## gray As in R-3m
PBE+D3(BJ) results
volume: 21.0 Å³ per atom
experiment: volume 21.53 Å³/atom (diffraction)

## NaTaN<sub>2</sub> in R-3m, (11-20) facet, 7.8 Å film
r2SCAN results
mean distance to the nearest neighbour: 2.117 Å
distance between the film's outermost nuclei: 6.617 Å
shortest distance between two atoms: 1.942 Å

## MnFeV<sub>2</sub>O<sub>7</sub> in C2
HSE06 results
remark: doubtful
calculated widest gap near the Fermi level: 1.012 eV

## CsKSe<sub>3</sub> in Cmc2<sub>1</sub>
PBE results
volume: 36.3 Å³ per atom